Within GFN1-xTB (tight binding), hexagonal BN (-2.4% uniaxial strain along [11-20]) is found to have a theoretical lowest direct bandgap of 3.433 eV. In the lab, BN (hexagonal (layered), P63/mmc) shows a smallest direct gap of 6.42 eV (film, 300 K, photocurrent excitation spectroscopy). Within PBE0, Cd2Pb2S3Se (space group P3m1) is found to have a theoretical lowest direct bandgap of 2.870 eV.